First-principles data

When neutral Al_Zn (next to 3 Al and 9 Zn) in Al₃Zn₄ (P6₃/m) (28 atoms/cell) is calculated with MS2, the density of states within about 0.4 eV of the Fermi energy is 0.357 states/eV per atom.

We ran DFT (PBEsol) on I_Se (next to 1 Rh and 2 Sb) in a sheet of RhSbSe₄ (1-in-24 replacement) and found that its substitution energy E_sub is 0.15 eV.

We ran r2SCAN meta-GGA on Tb₃TlRb₂S₆ (C2/m) and found that its max. atomic spin moment ms is 5.941 Bohr magnetons.

We ran r²SCAN+D3(BJ) on a free-standing 2D crystal of InSbSSe₂ (P3m1) (3-layer stack) and found that its energy of cleavage is 0.38 J m-2.

When a (100)-oriented surface of AlCsH₂ (Cmcm) (slab thickness = 11.9 Å) is calculated with r2SCAN meta-GGA, the γ_surf is 0.34 J m-2.

We ran HISS on Zr_Ni in nickel aluminate (I4₁/amd) (1-in-4 replacement) (remark: doubtful: the cell isn't fully relaxed) and found that its total magnetization of the cell is 4 Bohr magnetons and its max. atomic spin moment ms is 1.510 Bohr magnetons.

We ran EAM (force field) on Cu₂Co (I4/mmm) and found that its modulus of rigidity (Hill average) is 56.43 GPa, its Hill-averaged Young's modulus is 147.7 GPa, its single-crystal elastic constant C11 is 234.5 GPa, its single-crystal elastic constant C12 is 51.01 GPa, its single-crystal elastic constant C13 is 106.2 GPa and its single-crystal elastic constant C33 is 162.3 GPa.

We ran DD-RSH-CAM on Al₃GaAs₃Sb (P3m1) and found that its theoretical max. energy gap near EF is 0.997 eV and its theoretical energy separation between the highest filled and lowest empty states is 0.997 eV.

When Au4SiGeO6 (P1) is calculated with SCAN (remark: doubtful: it includes the strain energy of another functional's geometry), the E_f is -0.98 eV atom⁻¹.

We ran MACE-MPA-0 (machine-learned potential) on a (110)-oriented surface of GaCoMnNb (F-43m) (slab thickness = 10.4 Å) and found that its γ_surf is 1.74 J m-2.

We ran r2SCAN meta-GGA on a neutral Lu vacancy in RbLuO2 (P63/mmc) (32-atom cell) and found that its mean outward relaxation of the nearest neighbours around the defect is 0.273 angstrom and its largest displacement of a host atom is 0.276 angstrom.

We ran DFT (PBEsol) on Ir_Os in OsRb₂CsO₄ (I-4m2) (1-in-4 replacement) (remark: doubtful: two programs disagree under PBEsol) and found that its substitution energy E_sub is 0.93 eV.

We ran vdW-DF on antifluorite Li2S (Fm-3m) (remark: doubtful: it includes the strain energy of another functional's geometry) and found that its E_f is -1.51 eV atom⁻¹. In the lab, it shows a formation enthalpy of -441.4 kJ/mol (298 K).

We ran TM on NiCu₃Te₄ (P-43m) and found that its density of states within about 0.4 eV of the Fermi energy is 0.691 states/eV per atom.

When Pb_Al (next to 6 Al and 6 Ga) in ordered Ga₀.₄Al₀.₆ (R-3m) (1-in-21 replacement) is calculated with r2SCAN meta-GGA, the substitution energy E_sub is 1.19 eV.

When Pt_Ge in stannite copper zinc germanium sulfide (1-in-4 replacement) is calculated with HSE06 hybrid DFT, the substitution energy E_sub is 2.70 eV.

When RuSeTe (P2₁3) is calculated with DFT (PBEsol), the E_f is -0.41 eV atom⁻¹.

When ZnAu₂Mg₄ (R-3m) is calculated with r²SCAN+SOC, the density of states within about 0.4 eV of the Fermi energy is 0.273 states/eV per atom.

When In_Ge in Ga₂MnBaGe (P2/m) (1-in-6 replacement) is calculated with r2SCAN meta-GGA, the density of states within about 0.4 eV of the Fermi energy is 0.366 states/eV per atom.

When ferric arsenate (C2) is calculated with PBEsol+SOC, the max. atomic spin moment ms is 3.879 Bohr magnetons and the maximum absolute local orbital moment is 0.015 Bohr magnetons. As measured, FeAsO4 (P21/c) has an ordered moment of 4.01 μB (for Fe, 4.2 K, time-of-flight neutron powder diffraction).

When the (11-20) surface of K2Na2HgAs2 (R-3m) (13.3 Å film) is calculated with BLYP, the valence band maximum below the vacuum level is 2.37 eV.

When ZnZrSc₄ (P4/mmm) is calculated with HSE06 hybrid DFT, the density of states within about 0.4 eV of the Fermi energy is 0.822 states/eV per atom.

We ran WC on Y4N2STeSe (Cm) and found that its harmonic mean of the directional hole effective masses is 0.398 m_e.

When the (100) surface of SrLa4Pt4 (I4/m) (4.8 Å film) is calculated with HSE06 hybrid DFT, the E_vac − EF is 2.94 eV.